Formula  Space group  experiment  Theory  Remark  Result
K₃B₆O₁₀Br  R3m  a = 10.115, c = 8.859 Å (single crystal)  hybrid DFT (HSE06)  -  lattice constant a 10.101 Å; lattice constant c 8.979 Å
NaVSi₂O₆ pyroxene  -  a = 9.634, b = 8.741, c = 5.296 Å (on the paper's own axes)  PBE+D3  -  lattice constant a 9.699 Å; lattice constant b 8.689 Å; lattice constant c 5.285 Å; cell angle β 106.10 degrees
chalcopyrite AgGaSe2  I-42d  a = 5.973, c = 10.88 Å (chalcopyrite)  r2SCAN-L  -  lattice constant a 6.062 Å; lattice constant c 10.968 Å
Rb₂In₂(Te₄O₁₀)(TeO₃)₂  P1̄  -  BEEF-vdW  -  lattice constant a 5.876 Å; lattice constant b 7.824 Å; lattice constant c 11.383 Å; cell angle α 80.02 degrees; cell angle β 89.41 degrees; cell angle γ 70.43 degrees
YAuGe  P6₃mc  a = 4.406, c = 7.301 Å (single crystal, 295 K, single-crystal X-ray diffraction)  PBE+D3  -  lattice constant a 4.432 Å; lattice constant c 7.200 Å
UO₂  Fm3̄m  a = 5.47 Å (cubic)  optB88-vdW  -  lattice constant a 5.422 Å
BiTeCl  P6₃mc  a = 4.241 Å  AM05  it relaxed far from the starting structure  lattice constant a 4.251 Å; lattice constant c 18.156 Å
TeI₄  I4₁/amd  a = 16.12, c = 11.2 Å (tetragonal, X-ray diffraction)  rVV10  -  lattice constant a 16.952 Å; lattice constant c 11.789 Å
BiO(IO₃)  Pca2₁  a = 5.658, b = 11.039, c = 5.748 Å (296 K, diffraction, on the paper's own axes)  hybrid DFT (HSE06)  -  lattice constant a 5.675 Å; lattice constant b 11.207 Å; lattice constant c 5.755 Å
h-YMnO₃  P6₃cm  a = 6.115, c = 11.378 Å (powder, 298 K, synchrotron XRD)  DFT (LDA)  -  lattice constant a 5.973 Å; lattice constant c 11.336 Å
B3 BeS  -  a = 4.86 Å (sphalerite, powder)  MS2  -  lattice constant a 4.849 Å
Magnéli phase Ti₄O₇  -  a = 5.593 Å (X-ray diffraction, on the paper's own axes)  BEEF-vdW  -  lattice constant a 5.645 Å; lattice constant b 6.984 Å; lattice constant c 7.182 Å; cell angle α 64.23 degrees; cell angle β 71.18 degrees; cell angle γ 75.03 degrees
α-Bi  -  a = 4.546, c = 11.862 Å (rhombohedral, 298 K, hexagonal axes)  DFT (r2SCAN)  -  lattice constant a 4.531 Å; lattice constant c 12.421 Å
IrS₂  Pnma  a = 19.791, b = 3.567, c = 5.624 Å (diffraction, on the paper's own axes)  r2SCAN+rVV10  -  lattice constant a 19.864 Å; lattice constant b 3.570 Å; lattice constant c 5.633 Å
L12 FeNi₃  Pm3̄m  a = 3.552 Å (ordered Cu3Au type)  vdW-DF3-opt2  -  lattice constant a 3.514 Å
Mo5Ge3  P63/mcm  -  DFT (r2SCAN)  -  lattice constant a 7.419 Å; lattice constant c 5.108 Å